[rigid-ion Morse (force field)] α-quartz GeO2 (space group #152), under biaxial strain of -1.5% in the (0001) plane (remark: without LO-TO splitting): highest zone-center phonon = 1038 cm⁻¹; vs measured: unstrained GeO2 (P3121): highest zone-centre phonon 960 cm⁻¹ (Raman)
[HSE06] Cu4Sn (space group I4/m) (remark: without LO-TO splitting): highest zone-center phonon = 191 cm⁻¹